{"formula": "ordered Hf0.125Ti0.875Si", "sg": "Fmmm", "case": "under biaxial strain of +2% in the (100) plane", "xc": "r²SCAN", "cell parameter a [Å]": 7.229, "lattice parameter b [Å]": 8.691, "c-axis lattice parameter [Å]": 15.44, "ρ [g/cm³]": 5.054, "mean nearest-neighbour (NN) spacing [Å]": 2.627, "shortest center-to-vertex distance in the Ti coordination polyhedron [Å]": 2.593}
{"formula": "AlBaSi", "sg": "P-6m2", "case": "under biaxial strain of -0.5% in the (0001) plane", "xc": "AM05", "remark": "without LO-TO splitting", "highest-frequency Γ mode without LO–TO splitting [cm^-1]": 429}
{"formula": "SSeW", "sg": "R3m", "case": "pressurized to 3 GPa", "xc": "PBE+D3(BJ)", "remark": "without LO-TO splitting", "highest-frequency Γ mode without LO–TO splitting [cm^-1]": 421, "experimental value": "SSeW (Janus 2H-type monolayer, P3m1): highest zone-centre phonon = 420 cm⁻¹ (monolayer, 298 K, Raman)"}
{"formula": "GeSSe", "case": "sheet, +0.8% biaxial strain in its plane", "xc": "HSE", "remark": "doubtful", "EA [eV]": 5.30}
{"formula": "ordered Ge0.5Si0.5O2", "sg": "Cmmm", "case": "+2.4% uniaxial deformation along [100]", "xc": "rigid-ion Morse (force field)", "strain energy E_s [meV atom⁻¹]": 5.099, "σ_uniaxial (tensile > 0) [GPa]": 7.476}
{"formula": "Mo3ReS8", "sg": "P-6m2", "case": "+2% biaxial strain in the (0001) plane", "xc": "PBE+D3(BJ)", "remark": "doubtful", "DOS near E_F (about ±0.4 eV) [states/eV per atom]": 0.269, "spin polarisation near the Fermi level [%]": 18.52, "maximum atom-resolved spin moment [Bohr magnetons]": 0.423}
{"formula": "HfO8Si2Sn", "sg": "I-4m2", "xc": "GGA-PBE", "cell parameter a [Å]": 6.608, "c-axis lattice parameter [Å]": 6.055, "ρ [g/cm³]": 6.046, "mean nearest-neighbour (NN) spacing [Å]": 1.724}
{"formula": "C3SiTaTi7", "sg": "Cm", "xc": "PET-OMAD-S (machine-learned potential)", "E_form [eV per atom]": -0.46}